Simulation summary

We ran r2SCAN+rVV10 on tin(II) oxalate in C2/c, no. 15 (-1.5% biaxial strain parallel to (001)) (remark: doubtful) and found that its hole conductivity effective mass (directional harmonic mean) is 1.373 m_e.
We ran DFT-HSE06 on Pd2UGe2 in I4/mmm, no. 139 (remark: not the ground state) and found that its electronic density of states near the Fermi level (within about 0.2 eV) is 0.532 states/eV per atom, its spin polarisation near the Fermi level is 9.79 % and its max. atomic spin moment ms is 2.699 μ_B. Experiment gives it an ordered moment of 2 μB (ThCr2Si2 type, for U).
We ran rVV10 on C2N2S3 in Pnma, no. 62 and found that its theoretical band gap is 2.2 eV.
When In3Cu3Pd4Ni2 in P3m1, no. 156 is calculated with PET-OMat-S (machine-learned potential), the E_f is -0.2 eV per atom.
When Ir2MnMo in P4/mmm, no. 123 is calculated with DFT-PBEsol, the crystal density is 16.35 g cm⁻³, the average distance from each atom to its closest neighbor is 2.676 Å, the unit cell dimension a is 3.797 Å, the lattice parameter c is 3.772 Å and the Mo-site bond length averaged over the 12 nearest neighbours is 2.679 Å.
When AlAg2Ti in P4/mmm, no. 123 is calculated with EAM (force field) (remark: doubtful: it relaxed to a cell whose proportions differ from the given one's by over 8%), the polycrystalline shear modulus in the Voigt-Reuss-Hill approximation is 27.27 GPa, the Young's modulus E in the Hill approximation is 75.13 GPa, the second-order elastic constant C11 is 167.8 GPa, the second-order elastic constant C12 is 66.27 GPa, the second-order elastic constant C13 is 88.68 GPa and the second-order elastic constant C33 is 110.1 GPa.
We ran DFT-PBEsol on BiMg2KRbSb in Aem2, no. 39 and found that its E_f is -0.5 eV per atom.
When BiAlO3 in C2/m, no. 12 (under biaxial strain of +2% in the (001) plane, other dimensions fixed) is calculated with DFT-r2SCAN, the average distance from each atom to its closest neighbor is 1.940 Å, the d_min(Al–first shell) is 1.871 Å and the largest Al–ligand distance in the first coordination shell is 2.009 Å.
When tantalum arsenide in I41md, no. 109 (+1% uniaxial deformation along [100]) is calculated with DFT-r2SCAN, the volume is 17 Å3/atom.
We ran DFT-r2SCAN on Ag2SO3 in P21/c and found that its E_f is -0.8 eV per atom. In experiments on it, the formation enthalpy is -490.8 kJ/mol (compiled table of standard values).
When MgSc2O in R-3m is calculated with DFT-PBEsol, the electronic density of states near the Fermi level (within about 0.2 eV) is 0.598 states/eV per atom, the mean Fermi speed is 2.584 10⁵ m/s, the polycrystalline shear modulus in the Voigt-Reuss-Hill approximation is 42.08 GPa, the Young's modulus E in the Hill approximation is 107.5 GPa, the second-order elastic constant C11 is 179.9 GPa and the second-order elastic constant C12 is 33.55 GPa.
When Bi2Ba in Cmcm, no. 63 is calculated with BLYP, the E_f is -0.6 eV per atom.
We ran DFT-PBEsol on Ta2Mo2AgCu3 in P4mm and found that its theoretical band gap is 0.0 eV.
When Sr3Zr2O7 in I4/mmm is calculated with WC, the theoretical band gap is 3.1 eV.
When AmO2 in Fm-3m (+1.5% biaxial strain in the (001) plane) is calculated with PBEsol+SOC, the net magnetic moment μ is 1.6 μB/atom.
We ran PET-OMAD-S (machine-learned potential) on Rb2SrCdAs2 in P-4m2 and found that its second-order elastic constant C44 is 8.61 GPa, its VRH Poisson's ratio is 0.279, its polycrystalline longitudinal elastic wave velocity vl is 2.968 km s⁻¹, its transverse wave speed cT in a polycrystalline solid is 1.644 km s⁻¹ and its θD^el is 171.0 K.
We ran DFT-r2SCAN on WMoP2As2 in Cm (+0.75% biaxial strain in the (010) plane) and found that its electronic density of states near the Fermi level (within about 0.2 eV) is 0.159 states/eV per atom, its strain-induced change in total energy is 1.882 meV per atom and its avg. in-plane stress (+ = tension) is 2.677 GPa.
We ran DFT-PBEsol on Hf2K2O5 in C2/m, no. 12 and found that its volume is 18 Å3/atom.
We ran OFR2 on IrGa2 in Fm-3m and found that its E_f is -0.4 eV per atom.
We ran DFT-HSE06 on MnPt in P4/mmm, no. 123 (+2% biaxial strain parallel to (100)) and found that its max. atomic spin moment ms is 4.310 μ_B. Experiment gives unstrained MnPt (P4/mmm) an ordered moment of 4.3 μB (powder, for Mn, 295 K, neutron diffraction).
We ran SevenNet-0 (machine-learned potential) on AuAgPt8 in P2/m, no. 10 and found that its E_f is 0.0 eV per atom.
We ran DFT-HSE06 on Al8Ta2W in C2/m, no. 12 and found that its electronic density of states near the Fermi level (within about 0.4 eV) is 0.276 states/eV per atom.
We ran PET-OMat-S (machine-learned potential) on Al3Pt4La2Si in P-4m2, no. 115 and found that its E_f is -1.1 eV per atom.
We ran SevenNet-l3i5 (machine-learned potential) on V4Ti3Nb2 in P-3m1, no. 164 (remark: doubtful: it relaxed to a cell whose proportions differ from the given one's by over 8%) and found that its volume is 16 Å3/atom.